r²SCAN+rVV10 run on tetragonal FeScSe3 in No. 141 finished: crystal density = 4.80 g/cc, ΔE vs. competing phases = 80 meV per atom, cohesive energy = 4.54 eV atom⁻¹, electronic density of states at the Fermi level N(E_F) = 0.05 per eV per atom
r²SCAN+U run on Au2ZrTiO5 in P-1 finished: magnetic moment = 0.00 μB/atom
r2SCAN run on tetragonal Ta2CN in No. 141, (105) slab finished: work function Φ = 3.48 eV
r2SCAN run on orthorhombic FeCo2Ga4 in No. 65 finished: formation energy = -0.14 eV atom⁻¹
r2SCAN run on monoclinic Zn2MoTc2N6 in No. 8 finished: bulk modulus = 224 GPa
r2SCAN run on rhombohedral AlF3 in No. 146 finished: formation energy = -3.64 eV atom⁻¹; vs observed: AlF3 (R-3c): formation enthalpy -1510 kJ/mol (298 K, Kubaschewski thermochemical tables)
r2SCAN run on MgNiAl5 in P4/mmm finished: V/N = 16.2 Å³ per atom
r2SCAN run on orthorhombic SrNi5P3 in No. 63 finished: calculated bandgap energy = 0.00 eV
r²SCAN+rVV10 run on monoclinic Y2PtSe5 in No. 11 finished: crystal density = 7.00 g/cc, ΔE vs. competing phases = 104 meV per atom, cohesive energy = 4.97 eV atom⁻¹
r2SCAN run on hexagonal Ti2Pb in No. 194 finished: modulus of rigidity = 54 GPa, modulus of elasticity in tension = 139 GPa
r2SCAN run on orthorhombic TlCoO2 in No. 36 finished: largest atomic magnetic moment = 2.58 μ_B, volume magnetization μ_0M = 0.00 T, energy gain of the FM state over the most stable alternative spin configuration = -201 meV per magnetic atom
r2SCAN run on V3MoC4 in P63/mmc finished: formation energy = -0.44 eV atom⁻¹
r2SCAN run on rhombohedral Mg2InRuO6 in No. 146 finished: modulus of rigidity = 78 GPa, modulus of elasticity in tension = 201 GPa
r²SCAN+rVV10 run on cubic Cs3Sb, (100) slab finished: surface formation energy = 0.34 J m⁻²
r2SCAN run on monoclinic CaZn2CoTe4 in No. 8 finished: V/N = 27.4 Å³ per atom
r2SCAN run on MgInO2 in Pmmn finished: V/N = 14.5 Å³ per atom